Computed values

Crystal & Space group & System & measured & Method & Calculated E_g [eV] \\
\hline
Ba6Cr5SiO16 & Imm2 & - & - & r²SCAN+U & 0.77 \\
tantalum dioxide fluoride & No. 7 & - & TaO2F (perovskite-type with empty A site, Pm-3m): band gap 4.1 eV (powder, diffuse reflectance) & HSE06 & 5.67 \\
KTlAg2S2 & P4/nmm & - & - & an optimally tuned hybrid with spin-orbit coupling & 1.31 \\
niobium(IV) bromide & No. 12 & - & - & DD-r²SCANH with spin-orbit coupling & 2.28 \\
CdCr2Te4 & Fd-3m & - & - & PBE & 0.00 \\
RbLaC2O6 & No. 26 & - & - & PBE & 4.01 \\
Pt4Zr3Sb4 & No. 121 & - & - & HSE06 & 1.42 \\
SrCaRh4As4 & P4/mmm & no spin & - & r2SCAN & 0.00 \\
TlO & No. 166 & - & - & r²SCAN+rVV10 & 0.00 \\
Rb2Pt3Se4 & Fmmm & - & - & HSE06 & 2.03 \\
Fe2BiSrO6 & No. 148 & - & - & r2SCAN & 0.15 \\
RbMn2AlO6 & P-31c & - & - & r²SCAN+rVV10 & 2.88 \\
MnBO3 & No. 15 & - & - & PBE & 0.44 \\
orthorhombic antiperovskite Ca3SiO & No. 62 & - & band gap 0.87 eV (powder, diffuse reflectance) & PBE & 0.20 \\
Sn4InNbTh3 & No. 63 & - & - & r2SCAN & 0.00 \\
SbTeBr & No. 156 & - & - & HSE06 & 1.26 \\